Calculated properties

crystal, symmetry, case, theory, result, experiment
Ir5Ag, #123, -, optPBE-vdW, C33 340.6 GPa; C44 118.9 GPa; ν (Hill average) 0.282; polycrystalline longitudinal elastic wave velocity vl 4.664 km/s; transverse acoustic velocity vT in polycrystalline form 2.569 km/s; θD^el 343.7 K, -
ScCuS2, #166, -, DFT-HSE06, C33 223.9 GPa; C44 1.92 GPa; ν (Hill average) 0.404, -
CdPbCl6, #148, -, DFT-HSE06, C33 46.14 GPa; C44 14.89 GPa; ν (Hill average) 0.257; polycrystalline longitudinal elastic wave velocity vl 2.951 km/s; transverse acoustic velocity vT in polycrystalline form 1.687 km/s; θD^el 186.7 K, -
Rb2Ge2PAs, #156, -, DFT-PBEsol, C33 62.39 GPa; C44 22.01 GPa; ν (Hill average) 0.236; polycrystalline longitudinal elastic wave velocity vl 3.928 km/s; transverse acoustic velocity vT in polycrystalline form 2.310 km/s; θD^el 253.1 K, -
TaPtSi, #189, -, DFT-PBEsol, C33 345.5 GPa; C44 131.4 GPa; ν (Hill average) 0.297; polycrystalline longitudinal elastic wave velocity vl 5.136 km/s; transverse acoustic velocity vT in polycrystalline form 2.758 km/s; θD^el 371.9 K, "TaPtSi (Pnma): Debye temperature = 318 K (polycrystal, calorimetric, low-temperature specific heat)"
Zr4CuNi, I422, -, DFT-PBEsol, C33 157.7 GPa; C44 26.23 GPa; ν (Hill average) 0.404; polycrystalline longitudinal elastic wave velocity vl 4.600 km/s; transverse acoustic velocity vT in polycrystalline form 1.850 km/s; θD^el 238.1 K, -
WTa5Ag2, #115, -, DFT-PBEsol, C33 405.1 GPa; C44 29.08 GPa; ν (Hill average) 0.375; polycrystalline longitudinal elastic wave velocity vl 4.246 km/s; transverse acoustic velocity vT in polycrystalline form 1.897 km/s; θD^el 247.4 K, -
AgScTe2, #122, -, DFT-r2SCAN, C33 49.11 GPa; C44 9.67 GPa; ν (Hill average) 0.416; polycrystalline longitudinal elastic wave velocity vl 3.209 km/s; transverse acoustic velocity vT in polycrystalline form 1.220 km/s; θD^el 127.1 K, -
HfV6P4, #187, on the lattice of HfCr6P4, DFT-r2SCAN, C33 395.1 GPa; C44 123.4 GPa; ν (Hill average) 0.347; polycrystalline longitudinal elastic wave velocity vl 7.566 km/s; transverse acoustic velocity vT in polycrystalline form 3.666 km/s; θD^el 531.7 K, -
In3Ga3P2As4, #156, -, DFT-r2SCAN, C33 149.1 GPa; C44 30.82 GPa; ν (Hill average) 0.263; empirically predicted hardness HV 5.695 GPa; polycrystalline longitudinal elastic wave velocity vl 4.785 km/s; transverse acoustic velocity vT in polycrystalline form 2.712 km/s, -
Ti3Ga2, #127, -, DFT-HSE06, C33 179.9 GPa; C44 129.7 GPa; ν (Hill average) 0.225; polycrystalline longitudinal elastic wave velocity vl 6.624 km/s; transverse acoustic velocity vT in polycrystalline form 3.944 km/s; θD^el 514.1 K, -
NbAg4, #87, -, DFT-r2SCAN, C33 156.3 GPa; C44 47.75 GPa; ν (Hill average) 0.381; polycrystalline longitudinal elastic wave velocity vl 4.133 km/s; transverse acoustic velocity vT in polycrystalline form 1.810 km/s; θD^el 235.5 K, -
Ti4Si2CN, #164, -, DFT-PBEsol, C33 351.4 GPa; C44 161.9 GPa; ν (Hill average) 0.227; polycrystalline longitudinal elastic wave velocity vl 8.736 km/s; transverse acoustic velocity vT in polycrystalline form 5.195 km/s; θD^el 741.8 K, -
Pt2ZnAl2, #164, at 8 GPa, DFT-HSE06, C33 327.0 GPa; C44 75.09 GPa; ν (Hill average) 0.335; polycrystalline longitudinal elastic wave velocity vl 5.115 km/s; transverse acoustic velocity vT in polycrystalline form 2.548 km/s; θD^el 343.0 K, -
BaZrS3, I4/mcm, -, DFT-HSE06, C33 158.8 GPa; C44 25.26 GPa; ν (Hill average) 0.298; polycrystalline longitudinal elastic wave velocity vl 5.332 km/s; transverse acoustic velocity vT in polycrystalline form 2.862 km/s; θD^el 326.3 K, -
Sn4TeS7, #156, -, rVV10, C33 28.93 GPa; C44 9.16 GPa; ν (Hill average) 0.268, -